Relaxed structures from a DFT study of interstitial Co in La2O3 (P-3m1)

They can include metastable forms and reference structures, such as a clean host or a free molecule. Learned potentials proposed many of the starting structures, and made any amorphous part.

A periodic cell (CoLa24O36, charge +5, atomic moments summing to 2 μB), relaxed in r2SCAN with forces of up to 0.11 eV/Å left:
61
Lattice="7.8705 0 -6.1266 -3.9353 6.8161 -6.1266 3.9353 6.8161 6.1266" pbc="T T T"
Co 5.469 9.511 -9.329
O 5.921 5.989 -8.354
O 1.975 5.696 -8.278
O 4.338 9.065 -8.023
La 2.1 7.959 -7.731
La 3.976 4.607 -7.589
La 5.944 7.738 -6.863
O 7.808 13.46 -6.169
O 5.872 3.652 -6.119
O 3.854 6.819 -6.105
O 0.121 6.906 -6.098
O 2.099 10.095 -6.117
O 2.029 3.437 -6.03
O 6.06 10.32 -5.936
La 7.523 2.121 -5.427
La 0.285 9.074 -4.846
O -2.074 8.482 -4.672
La 3.917 2.314 -4.615
La 2.017 5.68 -4.62
La -1.983 5.885 -4.589
La 7.933 9.234 -4.538
La 5.968 12.477 -4.538
La 6.097 5.495 -4.421
La 3.953 9.069 -4.432
O -0.097 4.579 -4.07
O 5.963 7.838 -4.081
O 6.004 1.22 -4.019
O 8.256 3.87 -3.885
O 4.041 4.596 -3.919
O 3.942 11.349 -3.944
O 8.013 11.447 -3.862
O 1.944 7.977 -3.735
O -0.869 9.108 -2.459
O 9.77 5.568 -2.265
O 4.019 2.276 -2.171
O 2.015 5.593 -2.161
O 7.872 9.124 -2.151
O 6.121 5.602 -2.113
O 4.018 9.075 -2.07
O 2.003 12.515 -2.134
O -0.046 2.242 -2.009
La -0.065 4.643 -1.666
La 9.725 7.799 -1.703
La 2.081 1.135 -1.562
La 4.05 4.564 -1.553
La 5.975 7.937 -1.476
La 0.022 11.364 -1.494
La 3.973 11.382 -1.465
La 2.102 7.885 -1.377
La 7.955 4.57 -1.116
O 2.006 3.62 -0.247
O 1.727 10.051 -0.194
O 0.082 6.555 0.047
O 3.936 6.806 -0.043
O 7.927 6.808 -0.017
La 2.073 5.664 1.436
La 3.981 9.107 1.536
La 5.933 5.701 1.59
O 4.007 4.486 2.116
O 2.007 7.921 2.102
O 5.909 7.979 2.19

A periodic cell (CoLa48O72, charge +3), relaxed in r2SCAN:
121
Lattice="-11.8058 -6.8161 0 0 -13.6322 0 -7.8705 0 12.2532" pbc="T T T"
O -11.796 -13.566 0.038
O -7.871 -13.634 0.023
O -5.848 -10.268 0.039
O -2.002 -10.29 0.048
O -7.906 -6.757 0.046
O -5.964 -3.435 0.036
O -1.897 -3.41 0.046
O -9.829 -17.075 0.057
O -3.911 -13.611 0.057
O -9.868 -10.216 0.059
O -3.937 -6.817 0.085
La -11.813 -18.059 1.288
La -9.729 -8.007 1.288
La -2.066 -1.206 1.287
La -9.84 -14.75 1.519
La -5.917 -14.782 1.522
La -7.851 -11.369 1.52
La -3.912 -11.387 1.51
La -11.795 -11.333 1.51
La -5.873 -7.953 1.516
La -1.983 -7.93 1.515
La -7.904 -4.554 1.511
La -3.949 -4.572 1.516
O -11.815 -15.939 2.209
O -7.879 -15.914 2.174
O -1.596 -12.721 2.176
O -9.839 -12.486 2.175
O -5.892 -12.503 2.175
O -7.893 -9.064 2.211
O -3.931 -9.116 2.172
O -11.798 -8.658 2.176
O -10.214 -5.892 2.177
O -5.927 -5.672 2.172
O -1.947 -5.667 2.172
O -3.9 -2.267 2.21
Co -11.806 -6.819 3.061
O -11.813 -18.61 3.946
O -13.772 -14.781 3.946
O -9.858 -14.785 3.949
O -3.912 -11.388 3.912
O -11.796 -11.328 3.911
O -5.913 -7.949 3.947
O -13.395 -7.743 3.947
O -10.208 -7.733 3.947
O -7.904 -4.554 3.912
O -3.927 -4.539 3.947
O -5.879 -14.781 3.95
O -7.873 -11.335 3.95
La -11.817 -15.936 4.61
La -7.857 -15.881 4.606
La -13.771 -12.517 4.602
La -9.823 -12.521 4.604
La -5.93 -12.5 4.605
La -7.893 -9.062 4.611
La -3.954 -9.083 4.602
La -5.887 -5.67 4.602
La -3.901 -2.268 4.611
La -13.881 -19.261 4.836
La -11.797 -9.209 4.835
La -9.739 -5.614 4.834
O -7.87 -13.633 6.036
O -13.743 -17.05 6.064
O -9.909 -17.042 6.074
O -11.816 -13.702 6.085
O -13.782 -10.194 6.064
O -9.803 -10.163 6.073
O -5.956 -10.185 6.088
O -15.704 -6.88 6.075
O -7.894 -6.839 6.066
O -3.934 -6.817 6.098
O -5.84 -3.387 6.087
O -11.804 -6.817 6.435
La -13.786 -14.771 7.616
La -9.87 -14.791 7.599
La -15.732 -11.371 7.619
La -7.871 -11.324 7.598
La -5.898 -7.943 7.618
La -5.869 -1.155 7.598
La -15.778 -18.146 7.687
La -11.814 -11.409 7.686
La -13.734 -7.934 7.695
La -9.876 -7.93 7.695
La -11.808 -4.589 7.694
La -7.825 -4.53 7.686
O -9.822 -12.511 8.242
O -5.921 -12.505 8.243
O -7.867 -2.254 8.242
O -15.75 -15.899 8.285
O -11.838 -15.92 8.295
O -13.774 -12.509 8.285
O -11.803 -9.153 8.323
O -15.712 -9.109 8.294
O -7.867 -9.055 8.295
O -13.829 -5.653 8.322
O -5.892 -5.677 8.285
O -9.785 -5.648 8.323
O -15.77 -18.157 10.081
O -17.708 -14.759 10.092
O -13.783 -14.774 10.091
O -9.891 -14.803 10.052
O -15.732 -11.367 10.094
O -11.809 -11.396 10.081
O -7.873 -11.299 10.052
O -17.653 -7.984 10.052
O -13.754 -7.947 10.133
O -9.854 -7.941 10.133
O -11.81 -4.566 10.132
O -7.838 -4.531 10.081
La -17.748 -19.334 10.68
La -11.85 -15.923 10.689
La -9.801 -12.522 10.68
La -15.704 -9.118 10.688
La -7.863 -9.043 10.689
La -7.868 -2.23 10.68
La -15.749 -15.897 10.759
La -17.696 -12.495 10.759
La -13.778 -12.51 10.76
La -11.804 -9.127 10.777
La -13.807 -5.664 10.776
La -9.807 -5.66 10.775
O -7.87 -13.635 11.941

A periodic cell (CoLa48O72, charge +1, atomic moments summing to 2 μB), relaxed in r2SCAN:
121
Lattice="-11.8058 -6.8161 0 0 -13.6322 0 -7.8705 0 12.2532" pbc="T T T"
O -9.854 -17.043 0.022
O -5.925 -17.047 0.007
O -11.802 -13.61 0.008
O -7.872 -13.632 0.017
O -3.928 -13.646 0.02
O -9.832 -10.21 0.023
O -5.886 -10.238 0.008
O -1.966 -10.235 0.018
O -7.884 -6.811 0.02
O -3.936 -6.815 0.044
O -1.957 -3.398 0.02
La -11.811 -18.099 1.398
La -9.767 -7.989 1.396
La -2.034 -1.177 1.399
La -9.843 -14.752 1.515
La -5.916 -14.78 1.515
La -7.854 -11.365 1.515
La -3.899 -11.388 1.52
La -11.8 -11.311 1.521
La -5.886 -7.956 1.514
La -1.972 -7.934 1.515
La -7.917 -4.563 1.521
La -3.948 -4.556 1.515
O -11.811 -15.907 2.187
O -7.88 -15.913 2.169
O -1.851 -12.568 2.17
O -9.841 -12.484 2.169
O -5.892 -12.501 2.169
O -7.87 -9.083 2.187
O -3.93 -9.105 2.169
O -11.802 -8.943 2.173
O -9.966 -5.751 2.172
O -5.921 -5.675 2.168
O -1.955 -5.666 2.169
O -3.931 -2.275 2.188
Co -11.799 -6.821 3.067
O -11.802 -11.358 3.941
O -3.939 -11.364 3.941
O -7.875 -4.541 3.94
O -11.81 -18.321 3.955
O -13.772 -14.78 3.958
O -9.852 -14.782 3.959
O -5.886 -14.772 3.959
O -7.877 -11.342 3.959
O -13.646 -7.882 3.956
O -9.962 -7.876 3.958
O -5.916 -7.947 3.957
O -3.927 -4.535 3.958
La -11.814 -15.952 4.607
La -7.859 -15.892 4.613
La -13.77 -12.513 4.613
La -9.835 -12.514 4.612
La -5.922 -12.491 4.613
La -7.91 -9.059 4.606
La -3.954 -9.082 4.612
La -5.891 -5.668 4.612
La -3.891 -2.252 4.607
La -13.845 -19.275 4.728
La -11.802 -9.168 4.733
La -9.772 -5.636 4.732
O -13.78 -17.054 6.104
O -9.85 -17.049 6.107
O -11.811 -13.655 6.12
O -7.872 -13.632 6.083
O -13.759 -10.222 6.106
O -9.841 -10.211 6.108
O -5.923 -10.209 6.121
O -7.879 -6.803 6.106
O -3.936 -6.816 6.11
O -5.882 -3.4 6.122
O -3.923 -0.004 6.108
O -11.805 -6.815 6.311
La -13.779 -14.773 7.628
La -9.856 -14.782 7.614
La -15.734 -11.361 7.628
La -7.875 -11.339 7.614
La -5.907 -7.946 7.628
La -5.884 -1.144 7.615
La -15.765 -18.161 7.664
La -11.808 -11.388 7.665
La -13.743 -7.938 7.666
La -9.865 -7.931 7.667
La -11.81 -4.577 7.667
La -7.845 -4.531 7.665
O -15.749 -15.899 8.294
O -11.823 -15.919 8.289
O -13.775 -12.505 8.295
O -9.827 -12.507 8.276
O -5.919 -12.501 8.276
O -15.72 -9.094 8.289
O -11.802 -9.123 8.319
O -7.877 -9.067 8.289
O -13.806 -5.665 8.32
O -9.809 -5.658 8.32
O -5.895 -5.677 8.296
O -7.868 -2.255 8.276
O -15.764 -18.169 10.092
O -17.708 -14.76 10.087
O -13.783 -14.771 10.086
O -9.867 -14.789 10.061
O -15.735 -11.365 10.087
O -11.802 -11.381 10.093
O -7.875 -11.325 10.061
O -17.678 -7.966 10.063
O -13.758 -7.947 10.106
O -9.851 -7.939 10.105
O -11.81 -4.56 10.106
O -7.854 -4.529 10.093
La -17.74 -19.324 10.715
La -11.832 -15.916 10.718
La -9.813 -12.516 10.715
La -15.718 -9.103 10.717
La -7.87 -9.06 10.717
La -7.868 -2.239 10.715
La -15.749 -15.903 10.754
La -17.704 -12.491 10.754
La -13.772 -12.502 10.753
La -11.803 -9.108 10.768
La -13.794 -5.671 10.768
La -9.822 -5.666 10.768
O -7.875 -13.631 12.073

A periodic cell (CoLa48O72, charge -1), relaxed in r2SCAN:
121
Lattice="-11.8058 -6.8161 0 0 -13.6322 0 -7.8705 0 12.2532" pbc="T T T"
O -9.642 -16.917 0.022
O -11.797 -13.624 0.003
O -7.862 -13.63 0.001
O -9.815 -10.264 0.032
O -5.924 -10.222 0.017
O -2.151 -10.104 0.018
O -5.865 -3.402 0.028
O -1.967 -3.448 0.048
O -11.794 -7.45 0.305
La -11.793 -18.174 1.519
La -9.807 -14.781 1.527
La -5.881 -14.763 1.54
La -7.865 -11.369 1.532
La -3.931 -11.346 1.535
La -5.911 -7.95 1.529
La -1.985 -7.969 1.514
La -7.859 -4.526 1.539
La -3.925 -4.546 1.529
La -11.796 -11.389 1.561
La -9.843 -8.003 1.571
La -1.935 -1.189 1.572
O -11.798 -15.895 2.153
O -7.831 -15.891 2.231
O -9.822 -12.513 2.206
O -5.892 -12.499 2.199
O -1.972 -12.51 2.203
O -7.839 -9.115 2.204
O -3.963 -9.078 2.216
O -9.812 -5.693 2.203
O -5.894 -5.68 2.19
O -1.97 -5.697 2.198
O -3.948 -2.288 2.211
O -11.789 -9.204 2.343
O -11.795 -18.175 4.006
O -13.776 -14.795 3.965
O -9.826 -14.792 3.99
O -5.884 -14.763 4.003
O -11.799 -11.431 4.044
O -7.86 -11.38 3.977
O -3.928 -11.356 3.99
O -13.759 -7.972 4.014
O -9.817 -7.968 4.011
O -5.913 -7.946 3.976
O -3.931 -4.551 3.977
O -7.86 -4.541 3.994
La -13.761 -19.326 4.626
La -11.805 -15.907 4.627
La -13.785 -12.528 4.634
La -5.891 -12.494 4.649
La -3.95 -9.079 4.636
La -9.832 -5.695 4.632
La -5.895 -5.689 4.633
La -3.925 -2.283 4.647
La -7.851 -15.906 4.654
La -9.816 -12.518 4.654
La -11.784 -9.125 4.679
La -7.854 -9.117 4.652
O -13.774 -17.042 6.143
O -11.831 -13.692 6.14
O -13.775 -10.25 6.143
O -9.802 -10.24 6.136
O -5.907 -10.217 6.119
O -15.705 -6.824 6.133
O -11.777 -6.805 6.131
O -3.949 -6.819 6.106
O -5.885 -3.42 6.14
O -7.86 -13.621 6.155
O -7.854 -6.838 6.162
O -9.832 -3.419 6.156
La -15.673 -18.148 7.59
La -13.762 -14.778 7.633
La -9.851 -14.794 7.643
La -15.756 -11.369 7.63
La -11.859 -11.347 7.588
La -9.807 -7.968 7.647
La -5.917 -7.966 7.65
La -13.761 -7.947 7.626
La -11.771 -4.561 7.626
La -7.862 -4.553 7.633
La -5.878 -1.145 7.64
La -7.869 -11.409 7.686
O -15.749 -15.88 8.27
O -11.815 -15.932 8.297
O -13.804 -12.514 8.271
O -9.903 -12.498 8.251
O -5.827 -12.485 8.251
O -15.714 -9.103 8.28
O -11.785 -9.073 8.254
O -7.861 -9.145 8.334
O -13.73 -5.691 8.276
O -9.814 -5.698 8.302
O -5.906 -5.694 8.299
O -7.857 -2.272 8.261
O -15.586 -18.102 10.017
O -11.944 -11.292 10.009
O -17.734 -14.773 10.089
O -13.758 -14.761 10.075
O -9.883 -14.808 10.067
O -15.766 -11.367 10.076
O -7.864 -11.402 10.133
O -17.644 -7.984 10.061
O -9.803 -7.961 10.085
O -13.77 -7.942 10.066
O -11.762 -4.557 10.084
O -7.864 -4.559 10.073
La -17.444 -19.307 10.676
La -15.734 -15.873 10.748
La -13.827 -12.501 10.744
La -10.085 -12.496 10.676
La -15.715 -9.106 10.745
La -11.8 -9.063 10.741
La -13.704 -5.684 10.744
La -7.858 -2.271 10.721
La -11.816 -15.925 10.753
La -17.726 -12.503 10.758
La -7.864 -9.136 10.781
La -9.806 -5.693 10.759
Co -7.862 -12.711 11.605
O -11.869 -13.607 12.226
O -15.661 -6.791 12.223
O -11.799 -6.817 12.249

A periodic cell (CoLa48O72, charge -3), relaxed in r2SCAN with forces of up to 0.12 eV/Å left:
121
Lattice="-11.8058 -6.8161 0 0 -13.6322 0 -7.8705 0 12.2532" pbc="T T T"
O -0.163 -13.702 0.047
O -11.803 -13.621 0.049
O -7.856 -13.576 0.017
O -3.984 -13.59 0.022
O -3.924 -6.859 0.014
O -1.992 -3.402 0.021
O -10.007 -16.89 0.108
O -5.782 -16.917 0.103
O -9.825 -10.276 0.066
O -5.877 -10.266 0.05
O -2.041 -10.225 0.069
O -7.831 -7.055 0.088
La -7.841 -4.491 1.411
La -11.852 -18.129 1.515
La -9.865 -14.774 1.501
La -5.894 -14.761 1.516
La -11.784 -11.39 1.53
La -9.799 -8.021 1.517
La -5.931 -7.939 1.479
La -1.996 -7.934 1.503
La -3.952 -4.5 1.477
La -1.938 -1.138 1.518
La -7.854 -11.388 1.551
La -3.964 -11.349 1.582
O -9.831 -5.68 2.009
O -7.867 -15.892 2.144
O -5.921 -5.635 2.097
O -11.87 -15.883 2.191
O -9.822 -12.496 2.213
O -2.005 -12.486 2.212
O -11.785 -9.129 2.17
O -7.855 -9.149 2.225
O -3.949 -9.091 2.213
O -1.976 -5.658 2.16
O -3.919 -2.233 2.199
O -5.889 -12.49 2.251
O -11.765 -18.174 3.907
O -9.864 -14.795 3.912
O -13.787 -14.716 3.949
O -13.701 -7.971 3.909
O -9.825 -7.937 3.914
O -5.921 -7.867 3.882
O -7.881 -4.535 3.876
O -3.945 -4.528 3.916
O -5.906 -14.757 4.002
O -11.8 -11.37 3.971
O -7.85 -11.386 4.042
O -3.936 -11.343 4.154
La -13.718 -19.363 4.61
La -11.833 -15.895 4.601
La -7.888 -15.89 4.624
La -13.796 -12.458 4.603
La -11.775 -9.095 4.622
La -7.838 -9.077 4.647
La -3.983 -8.99 4.607
La -9.81 -5.68 4.551
La -5.912 -5.638 4.58
La -3.903 -2.246 4.628
La -9.823 -12.535 4.653
La -5.931 -12.53 4.745
O -8.056 -13.77 6.017
O -5.931 -9.899 6.024
O -15.498 -6.977 6.004
O -13.589 -16.945 6.1
O -11.778 -13.632 6.118
O -13.776 -10.217 6.086
O -9.847 -10.161 6.133
O -11.741 -6.804 6.058
O -7.885 -6.766 6.088
O -3.948 -6.753 6.061
O -5.914 -3.451 6.126
O -9.797 -3.431 6.112
La -15.588 -18.079 7.277
O -5.916 -12.493 7.443
La -13.681 -14.721 7.616
La -9.806 -14.746 7.64
La -15.753 -11.381 7.623
La -11.791 -11.324 7.624
La -9.858 -7.929 7.635
La -11.722 -4.498 7.623
La -7.845 -4.545 7.647
La -5.88 -8 7.662
La -13.829 -7.906 7.652
La -7.825 -11.279 7.764
La -5.847 -1.128 7.756
O -15.596 -15.804 8.213
O -13.625 -5.606 8.213
O -11.771 -15.89 8.317
O -13.761 -12.459 8.275
O -9.848 -12.483 8.29
O -15.739 -9.152 8.298
O -11.805 -9.071 8.278
O -7.916 -9.017 8.316
O -9.809 -5.68 8.331
O -5.898 -5.674 8.306
O -7.886 -2.286 8.322
Co -16.779 -18.77 9.117
O -9.876 -14.768 10.098
O -17.716 -14.69 10.102
O -13.758 -14.738 10.077
O -15.74 -11.349 10.087
O -11.834 -11.345 10.056
O -13.729 -8.015 10.085
O -9.837 -7.956 10.119
O -7.879 -4.569 10.116
O -11.794 -4.543 10.113
O -8.024 -11.409 10.188
O -17.846 -8.046 10.182
La -15.796 -15.896 10.639
La -13.819 -5.749 10.634
O -15.718 -18.158 10.69
La -13.793 -12.479 10.749
La -7.818 -9.118 10.741
La -15.764 -9.032 10.73
La -11.844 -15.913 10.757
La -17.691 -12.46 10.768
La -9.923 -12.521 10.776
La -11.787 -9.103 10.756
La -9.85 -5.7 10.768
La -7.958 -2.308 10.779
La -17.833 -19.376 11.078

A periodic cell (CoLa48O72, charge -2, atomic moments summing to 0.5 μB), relaxed in r2SCAN with forces of up to 0.12 eV/Å left:
121
Lattice="-11.8058 -6.8161 0 0 -13.6322 0 -7.8705 0 12.2532" pbc="T T T"
O -9.832 -17.042 0.001
O -11.781 -13.856 0.022
O -7.857 -13.657 0.01
O -1.968 -10.251 0.034
O -9.606 -10.162 0.03
O -7.83 -6.832 0.029
O -5.944 -3.424 0.02
O -3.992 -13.635 0.067
O -2.505 -3.118 0.293
La -11.809 -18.204 1.514
La -9.856 -14.798 1.522
La -11.801 -11.381 1.487
La -7.874 -11.354 1.513
La -3.931 -11.391 1.502
La -9.816 -7.989 1.51
La -5.893 -7.952 1.516
La -1.946 -7.99 1.525
La -7.881 -4.564 1.499
La -2.032 -1.152 1.546
La -5.923 -14.764 1.552
La -3.962 -4.525 1.558
O -11.8 -15.953 2.224
O -7.886 -15.927 2.2
O -9.831 -12.521 2.153
O -5.909 -12.494 2.202
O -1.966 -12.495 2.191
O -11.81 -9.086 2.18
O -7.838 -9.086 2.211
O -3.933 -9.11 2.177
O -9.844 -5.708 2.168
O -5.929 -5.698 2.186
O -1.981 -5.711 2.184
O -4.042 -2.246 2.335
O -7.893 -4.562 3.947
O -11.807 -18.208 3.977
O -13.764 -14.792 3.977
O -9.847 -14.78 3.986
O -5.965 -14.754 4.035
O -11.806 -11.38 3.982
O -7.888 -11.357 3.964
O -3.932 -11.373 3.957
O -13.797 -7.971 3.989
O -9.833 -7.977 3.962
O -5.885 -7.955 3.959
O -3.943 -4.568 3.989
La -13.783 -19.333 4.622
La -11.798 -15.933 4.648
La -13.778 -12.508 4.611
La -9.838 -12.502 4.622
La -5.913 -12.484 4.63
La -11.818 -9.105 4.598
La -7.851 -9.094 4.631
La -3.939 -9.104 4.612
La -9.842 -5.707 4.616
La -5.926 -5.684 4.631
La -7.889 -15.937 4.654
La -3.982 -2.286 4.677
O -13.774 -17.063 6.121
O -11.82 -13.637 6.129
O -7.902 -13.585 6.126
O -3.945 -13.629 6.114
O -13.78 -10.264 6.115
O -9.849 -10.222 6.111
O -5.873 -10.209 6.067
O -11.825 -6.86 6.096
O -7.855 -6.835 6.095
O -3.95 -6.833 6.14
O -9.841 -3.469 6.102
O -5.924 -3.473 6.083
La -15.709 -18.16 7.611
La -13.766 -14.779 7.619
La -15.772 -11.392 7.625
La -11.854 -11.383 7.607
La -9.841 -8.051 7.574
La -13.779 -7.981 7.609
La -5.892 -7.953 7.632
La -11.809 -4.577 7.623
La -5.909 -1.078 7.609
La -9.809 -14.733 7.652
La -7.878 -11.419 7.65
La -7.909 -4.565 7.664
O -11.802 -15.936 8.23
O -5.832 -12.425 8.238
O -15.739 -9.13 8.218
O -7.834 -9.1 8.237
O -9.869 -5.775 8.236
O -7.842 -2.315 8.189
O -15.736 -15.902 8.286
O -13.802 -12.523 8.287
O -9.908 -12.446 8.265
O -11.834 -9.127 8.263
O -13.785 -5.717 8.264
O -5.944 -5.682 8.314
O -9.847 -8.127 10.002
O -13.759 -7.981 10.05
O -17.507 -7.913 10.012
O -11.873 -4.612 10.046
O -15.731 -18.168 10.076
O -13.785 -14.785 10.058
O -17.683 -14.746 10.074
O -9.928 -14.75 10.064
O -15.756 -11.412 10.065
O -11.832 -11.406 10.084
O -7.866 -11.29 10.073
O -7.891 -4.537 10.111
La -7.765 -2.006 10.603
La -17.73 -19.296 10.686
La -11.823 -15.951 10.709
La -15.737 -15.903 10.746
La -13.786 -12.542 10.747
La -9.795 -12.503 10.701
La -11.828 -9.164 10.734
La -15.702 -9.141 10.729
La -7.835 -9.082 10.741
La -9.959 -5.911 10.667
La -13.81 -5.721 10.736
La -17.748 -12.478 10.766
Co -9.032 -3.89 11.574
O -19.639 -20.409 12.212
O -13.762 -10.253 12.243
O -11.815 -6.915 12.212

A periodic cell (CoLa48O72, atomic moments summing to 1 μB), relaxed in r2SCAN:
121
Lattice="-11.8058 -6.8161 0 0 -13.6322 0 -7.8705 0 12.2532" pbc="T T T"
O -9.862 -17.204 0.017
O -3.94 -13.614 0.043
O -5.892 -10.222 0.022
O -7.886 -6.853 0.011
O -0.158 -6.753 0.021
O -2.016 -3.394 0.026
O -7.365 -13.331 0.252
La -11.817 -18.198 1.513
La -11.844 -11.373 1.541
La -9.854 -7.971 1.52
La -5.921 -7.956 1.528
La -1.998 -7.942 1.531
La -7.914 -4.558 1.536
La -3.961 -4.55 1.536
La -1.993 -1.146 1.527
La -9.921 -14.803 1.603
La -5.885 -14.73 1.573
La -3.939 -11.359 1.557
La -7.838 -11.347 1.572
O -11.85 -15.922 2.185
O -7.895 -15.889 2.184
O -9.845 -12.51 2.188
O -1.974 -12.508 2.191
O -11.828 -9.096 2.183
O -7.885 -9.072 2.184
O -3.95 -9.085 2.197
O -9.861 -5.715 2.198
O -5.929 -5.677 2.186
O -2.006 -5.674 2.217
O -3.945 -2.294 2.2
O -5.852 -12.453 2.325
O -11.808 -18.185 3.963
O -13.794 -14.759 3.995
O -9.881 -14.782 4.004
O -5.91 -14.765 4.003
O -11.82 -11.368 3.989
O -7.891 -11.346 3.998
O -3.913 -11.344 4.032
O -13.794 -7.965 3.969
O -9.856 -7.974 3.962
O -5.91 -7.941 3.964
O -3.963 -4.557 3.997
O -7.904 -4.544 3.979
La -13.767 -19.327 4.629
La -7.882 -15.897 4.626
La -13.791 -12.492 4.649
La -9.843 -12.497 4.639
La -11.82 -9.084 4.628
La -7.872 -9.068 4.641
La -3.958 -9.081 4.649
La -9.863 -5.711 4.63
La -5.938 -5.681 4.638
La -3.95 -2.283 4.646
La -11.85 -15.929 4.655
La -5.914 -12.48 4.673
O -13.741 -17.052 6.13
O -7.914 -13.626 6.107
O -13.789 -10.221 6.138
O -5.93 -10.189 6.134
O -15.743 -6.824 6.139
O -11.813 -6.845 6.098
O -7.885 -6.842 6.12
O -9.862 -3.425 6.14
O -5.941 -3.389 6.118
O -11.826 -13.634 6.157
O -9.828 -10.211 6.158
O -3.985 -6.833 6.18
La -15.745 -18.259 7.576
La -13.773 -14.777 7.645
La -9.874 -14.738 7.623
La -15.77 -11.352 7.641
La -11.809 -11.359 7.624
La -7.882 -11.333 7.648
La -13.774 -7.982 7.626
La -9.831 -7.971 7.648
La -11.829 -4.549 7.631
La -7.964 -4.507 7.575
La -5.934 -1.15 7.628
La -5.867 -7.934 7.684
O -15.726 -15.992 8.268
O -11.809 -15.914 8.294
O -13.792 -12.491 8.267
O -9.843 -12.477 8.293
O -5.947 -12.507 8.251
O -15.761 -9.081 8.281
O -11.803 -9.097 8.292
O -13.761 -5.721 8.27
O -9.88 -5.715 8.27
O -5.986 -5.624 8.265
O -7.913 -2.235 8.267
O -7.821 -9.052 8.355
O -15.747 -18.379 10.003
O -8.065 -4.441 10.007
O -13.756 -14.796 10.07
O -9.885 -14.731 10.079
O -11.797 -11.353 10.063
O -15.774 -11.317 10.067
O -7.891 -11.336 10.086
O -17.739 -7.968 10.068
O -13.77 -7.998 10.075
O -9.836 -7.98 10.089
O -11.839 -4.553 10.074
O -17.642 -14.723 10.188
La -17.755 -19.342 10.737
La -15.592 -16.208 10.666
La -11.81 -15.918 10.746
La -13.761 -12.474 10.708
La -17.908 -12.206 10.662
La -15.752 -9.069 10.74
La -13.75 -5.763 10.744
La -9.899 -5.705 10.748
La -7.936 -2.199 10.739
La -9.853 -12.47 10.752
La -11.799 -9.11 10.752
La -7.866 -9.076 10.781
Co -16.488 -14.055 11.485
O -7.895 -13.636 12.238
O -17.808 -10.198 12.204
O -9.841 -10.22 12.249
O -13.797 -3.486 12.198
O -11.825 -6.831 12.251

A periodic cell (CoLa48O72, charge +2, atomic moments summing to 3 μB), relaxed in r2SCAN:
121
Lattice="-11.8058 -6.8161 0 0 -13.6322 0 -7.8705 0 12.2532" pbc="T T T"
O -9.853 -17.051 0.032
O -11.802 -13.603 0.011
O -7.871 -13.632 0.022
O -3.917 -13.64 0.035
O -9.839 -10.206 0.034
O -5.878 -10.241 0.011
O -1.968 -10.249 0.03
O -7.89 -6.806 0.028
O -3.935 -6.817 0.05
O -5.93 -3.421 0.009
O -1.95 -3.398 0.03
La -11.809 -18.064 1.35
La -9.737 -8.005 1.352
La -2.065 -1.199 1.353
La -5.921 -14.783 1.518
La -9.841 -14.745 1.516
La -7.849 -11.369 1.518
La -3.891 -11.395 1.523
La -11.798 -11.306 1.524
La -5.879 -7.96 1.516
La -1.973 -7.93 1.516
La -7.92 -4.565 1.522
La -3.954 -4.562 1.517
O -11.81 -15.911 2.195
O -7.881 -15.916 2.169
O -1.773 -12.614 2.18
O -9.843 -12.48 2.17
O -5.887 -12.5 2.169
O -7.873 -9.081 2.196
O -3.927 -9.112 2.168
O -11.803 -8.864 2.177
O -10.029 -5.786 2.176
O -5.925 -5.676 2.168
O -1.952 -5.664 2.168
O -3.929 -2.275 2.196
Co -11.806 -6.816 3.063
O -11.809 -18.4 3.949
O -11.802 -11.354 3.932
O -3.932 -11.368 3.931
O -10.033 -7.834 3.946
O -7.877 -4.542 3.93
O -13.769 -14.784 3.957
O -9.854 -14.785 3.958
O -5.882 -14.773 3.959
O -7.878 -11.338 3.959
O -5.919 -7.949 3.957
O -13.582 -7.847 3.951
O -3.925 -4.534 3.958
La -11.813 -15.958 4.603
La -7.854 -15.887 4.611
La -13.771 -12.52 4.61
La -9.833 -12.519 4.61
La -5.926 -12.489 4.611
La -7.914 -9.054 4.604
La -3.957 -9.08 4.609
La -5.885 -5.667 4.609
La -3.886 -2.252 4.604
La -13.874 -19.26 4.775
La -11.803 -9.201 4.777
La -9.74 -5.618 4.774
O -13.771 -17.059 6.092
O -9.857 -17.052 6.096
O -11.809 -13.661 6.117
O -7.871 -13.632 6.077
O -13.758 -10.215 6.094
O -9.838 -10.199 6.095
O -5.928 -10.207 6.116
O -7.888 -6.809 6.091
O -3.936 -6.817 6.105
O -5.877 -3.396 6.117
O -3.916 -0.011 6.097
O -11.807 -6.819 6.265
La -13.777 -14.769 7.625
La -9.857 -14.78 7.612
La -15.739 -11.363 7.625
La -7.87 -11.339 7.612
La -5.902 -7.95 7.624
La -5.885 -1.147 7.613
La -15.772 -18.156 7.674
La -11.809 -11.398 7.675
La -13.747 -7.941 7.669
La -9.862 -7.935 7.67
La -11.808 -4.574 7.669
La -7.837 -4.527 7.675
O -15.744 -15.899 8.293
O -11.823 -15.922 8.287
O -13.777 -12.503 8.293
O -9.824 -12.507 8.273
O -5.919 -12.505 8.273
O -15.719 -9.095 8.287
O -11.803 -9.124 8.309
O -7.877 -9.066 8.287
O -13.805 -5.665 8.309
O -9.808 -5.66 8.309
O -5.896 -5.681 8.293
O -7.87 -2.255 8.274
O -15.764 -18.17 10.092
O -17.705 -14.762 10.086
O -13.781 -14.768 10.087
O -9.869 -14.788 10.07
O -15.738 -11.366 10.087
O -11.8 -11.383 10.092
O -7.873 -11.324 10.069
O -17.678 -7.969 10.071
O -13.757 -7.945 10.106
O -9.853 -7.941 10.107
O -11.808 -4.562 10.105
O -7.854 -4.528 10.093
La -17.736 -19.325 10.709
La -11.841 -15.921 10.705
La -9.814 -12.513 10.709
La -15.71 -9.109 10.705
La -7.868 -9.05 10.705
La -7.869 -2.243 10.71
La -15.744 -15.902 10.755
La -17.706 -12.496 10.755
La -13.774 -12.499 10.756
La -11.806 -9.11 10.766
La -13.793 -5.669 10.766
La -9.821 -5.669 10.768
O -7.87 -13.629 12.114
